PBE (five facets) predicts that L1_2-ordered Ir<sub>3</sub>Ta with Ta richness of 0.46 has a ⟨γ⟩ of 2.86 J/m^2, a proportion of {100} facets of 15.5 %, a dominant facet fraction of 57.6 % and a spread in work function of 380 meV. PBE predicts that cubic GaPtLi<sub>2</sub> in F-43m, #216 has a total magnetic moment per atom of 0.00 μ_B/atom. band alignment in G0W0 (on r2SCAN's bands) gives the (01-12) surface plane of alpha-gallium arsenate an IP (G0W0) of 10.85 eV and an electron affinity χ of the lowest-energy surface from G_0W_0 of 4.22 eV. PBEsol gives AlN: AlN with 1 C and 2 O added, and 2 N removed, structure 745816 an energy referenced to the starting point of -0.04 eV. HSE06 predicts that cubic cesium zirconium iodide in Fm-3m, #225 has a computed smallest direct gap of 2.64 eV. r2SCAN predicts that orthorhombic RuThGe<sub>2</sub> in Cmcm, #63 has a heat of formation of -0.70 eV per atom. r2SCAN predicts that calcite-type gallium borate in R-3c, #167 has a total magnetic moment per atom of 0.00 μ_B/atom. PBEsol predicts that SiO2: α-quartz with 2 N, 1 P and 1 H added, and 1 O and 1 Si removed, in charge state +1, structure 99fa56 has an energy referenced to the starting point of -1.58 eV. r2SCAN predicts that monoclinic Pt<sub>3</sub>Ti in C2/m, #12 has a mean atomic volume of 15.1 Å³/atom. When Pt3Ti (P-3m1) is measured, the volume is 14.61 Å³/atom (diffraction). DD-r2SCANH with spin-orbit coupling gives orthorhombic bismuth sulfochloride in Pnma, #62 a computed energy band gap of 2.08 eV. Experimentally, it has a band gap of 1.89 eV (SbSI type). PBE predicts that YRh in Cmcm has a total magnetic moment per atom of 0.00 μ_B/atom. r2SCAN gives monoclinic TaOI<sub>2</sub> in C2/m, #12 a high-frequency dielectric constant ε<sub>∞</sub> (r2SCAN) of 6.47. r2SCAN gives Si4O7Br2 in C2 a heat of formation of -2.60 eV per atom. r2SCAN predicts that rhombohedral La<sub>2</sub>LiRbO<sub>4</sub> in R3m, #160 has a theoretical density of 5.05 g/cm^3, an energy above the lowest-energy combination of other phases of 84 meV atom⁻¹ and a cohesive energy per atom of 5.55 eV per atom. r2SCAN+rVV10 gives tetragonal EuLaAsSe in P4/mmm, #123 (face: (0 0 1)) an area-weighted mean surface energy from the Wulff construction of 0.70 J/m^2, a surface area fraction of the dominant form on the equilibrium crystal shape of 66 %, a flatness of the equilibrium crystal shape of 1.02, a crystal elongation from the Wulff construction of 1, a Wulff shape sphericity Ψ of 0.81 and a formation energy ΔE<sub>f</sub> for a 5 nm crystallite of -1.892 eV per atom. r2SCAN+rVV10 predicts that hexagonal ScBa<sub>3</sub>Te<sub>2</sub>S<sub>3</sub> in P6<sub>3</sub>/mcm, #193 has a mean atomic volume of 30.0 Å³/atom.